First-principles data

crystal  symmetry  case  theory  remark  result  measured
SnGeSi4  I-4m2, tetragonal  -  LDA  -  computed largest eigenvalue gap in the neighborhood of the Fermi level 0.212 eV; computed HOMO-LUMO energy gap ΔE_HL 0.212 eV  -
Ga2AlPSb2  I-4m2  Sn substituting for Sb, 1 in 10  HSE06  -  computed largest eigenvalue gap in the neighborhood of the Fermi level 0.808 eV; computed HOMO-LUMO energy gap ΔE_HL 0.000 eV  -
KCu2BiCl6  P-1  neutral Cl vacancy, 30-atom cell  HSE06  -  computed largest eigenvalue gap in the neighborhood of the Fermi level 1.900 eV; computed HOMO-LUMO energy gap ΔE_HL 1.900 eV; net magnetic moment of the simulation cell (spin only) 1 μ_B; maximum local spin moment 0.407 μ_B  -
Al3InB2P6  P1, triclinic  neutral Al vacancy (site 2 of 3), 24-atom cell  PBEsol  doubtful: the cell, or its vacuum, may be too small for this result  computed largest eigenvalue gap in the neighborhood of the Fermi level 0.639 eV  -
GaInAs2  P-4m2, tetragonal  -  evGW@r2SCAN  -  computed largest eigenvalue gap in the neighborhood of the Fermi level 0.670 eV; computed HOMO-LUMO energy gap ΔE_HL 0.670 eV  Ga0.5In0.5As (alloy, F-43m): band gap 0.81 eV
TaK3SeTe3  R3m, rhombohedral  neutral Te-on-Ta antisite defect, 32-atom cell  r2SCAN0  doubtful  computed largest eigenvalue gap in the neighborhood of the Fermi level 1.665 eV  -
orthorhombic magnesium silicon nitride  -  As at the N position (site 1 of 2), 1 in 16  r2SCAN  doubtful: the cell isn't fully relaxed  computed largest eigenvalue gap in the neighborhood of the Fermi level 3.536 eV; computed HOMO-LUMO energy gap ΔE_HL 3.536 eV  undoped MgSiN2 (wurtzite-type superstructure, orthorhombic, Pna21): band gap 5.6 eV (powder, X-ray absorption and emission spectroscopy)
FeRbS2O8  P-3, trigonal  -  PBEsol  not the ground state  computed largest eigenvalue gap in the neighborhood of the Fermi level 1.047 eV; computed HOMO-LUMO energy gap ΔE_HL 1.047 eV  -
Al3Ga2PAs4  R3m, rhombohedral  neutral As-on-P antisite defect, 70-atom cell  r2SCAN  -  computed largest eigenvalue gap in the neighborhood of the Fermi level 1.627 eV; computed HOMO-LUMO energy gap ΔE_HL 1.627 eV  -
MgHgS2  R-3m  -  DD-PBE0  -  computed largest eigenvalue gap in the neighborhood of the Fermi level 2.608 eV; computed HOMO-LUMO energy gap ΔE_HL 2.608 eV  -
breyite (calcium metasilicate)  -  Y at the Ca position (site 1 of 3), 1 in 6  PBEsol  -  computed largest eigenvalue gap in the neighborhood of the Fermi level 4.628 eV; computed HOMO-LUMO energy gap ΔE_HL 0.000 eV  -
SnAg2MgSe4  I-42m, tetragonal  -  DD-RSH-CAM  -  computed largest eigenvalue gap in the neighborhood of the Fermi level 1.312 eV; computed HOMO-LUMO energy gap ΔE_HL 1.312 eV  -
rubidium hexafluorogermanate  P63mc, hexagonal  neutral Ge vacancy, 36-atom cell  LC-ωPBE  doubtful: the cell, or its vacuum, may be too small for this result  computed largest eigenvalue gap in the neighborhood of the Fermi level 9.565 eV; computed HOMO-LUMO energy gap ΔE_HL 9.565 eV; net magnetic moment of the simulation cell (spin only) 4 μ_B; maximum local spin moment 0.719 μ_B  -
W2SSe3  P3m1  Cr substituting for W (site 4 of 4), 1 in 12  r2SCAN+rVV10  -  computed largest eigenvalue gap in the neighborhood of the Fermi level 0.838 eV; computed HOMO-LUMO energy gap ΔE_HL 0.838 eV  -
Cs2TeCl4I2  I4/mmm, tetragonal  neutral Te vacancy, 36-atom cell  PBEsol  doubtful  computed largest eigenvalue gap in the neighborhood of the Fermi level 0.943 eV  -
θ-aluminum oxide  -  H at the O position (site 2 of 3), 1 in 36  HSE06  doubtful: a missing or small moment may come from starting with too little spin, or none  computed largest eigenvalue gap in the neighborhood of the Fermi level 5.741 eV; computed HOMO-LUMO energy gap ΔE_HL 0.000 eV  undoped Al2O3 (θ, C2/m): band gap 7.4 eV